Computed values

Nd2Hf2O7 (Fd-3m) / r2SCAN (remark: 4f moments left out) / net magnetic moment μ: 0.0 μ_B/atom
epsilon-Ti2N (P42/mnm) / r2SCAN+rVV10 / mean atomic volume: 12 Å^3/atom [experiment: volume = 12.37 Å³/atom (diffraction)]
tetragonal CsSn4O8 (I4/m, no. 87) / r2SCAN / mean atomic volume: 15 Å^3/atom
rhombohedral ZnHfO3 (R-3c, no. 167) / PBE0 / calculated bandgap: 5.9 eV
Ag2HgSiTe2S2 (C2) / r2SCAN with spin-orbit coupling / r2SCAN spin splitting at the conduction band minimum: 0.000 meV / coefficient of the k-linear term in the conduction-band-edge spin splitting calculated with r2SCAN: 0.16 eV Å / Rashba contribution to the spin texture at the conduction band edge (r2SCAN): 58 % / proportion of conduction band edge spin polarization along one axis, r2SCAN meta-GGA: 84 % / r²SCAN-calculated overall uniaxial share of spin polarisation at the conduction band edge: 84 % / valley splitting energy at the top of the valence band with the r2SCAN meta-GGA: 0.000 meV
LiPtIn4 (I4/mcm) / r2SCAN+rVV10 / particle elongation (Gibbs–Wulff construction): 1 / flatness of the Wulff polyhedron: 1.04 / percentage area of the main crystallographic form in the equilibrium habit: 30 % / average surface energy γ_avg of the Wulff particle: 0.84 J m-2 / formation energy of a 5-nanometer particle: -0.274 eV/atom / ECS sphericity: 0.98
triclinic Pb16Zr12Ti3OsO48 (P1, no. 1) / r2SCAN (remark: with spin-orbit coupling) / energy relative to competing phases: 53 meV atom⁻¹
monoclinic SrCaMgWO6 (Pc, no. 7) / HSE06 / calculated minimum vertical gap between the valence and conduction bands: 4.79 eV
orthorhombic CaYSi2 (Amm2, no. 38), compare: mixture / BEEF-vdW against the same mixture relaxed again / BEEF-vdW energy relative to the mixture of competing phases: 44 meV atom⁻¹
HfZn4 (Imma) / r2SCAN / γ (most stable face and termination): 1.07 J m-2 / work function ϕ of the energetically favoured termination of the easiest-to-form crystal face: 4.26 eV
rhombohedral AlTiN2 (R-3m, no. 166), neutral vacancy on the N sublattice / r2SCAN / vacancy-induced Δμ_tot: 0.00 μ_B
orthorhombic BeSiN2 (Pna21) / HSE06 / mean atomic volume: 8 Å^3/atom [experiment: volume = 8.36 Å³/atom (diffraction)]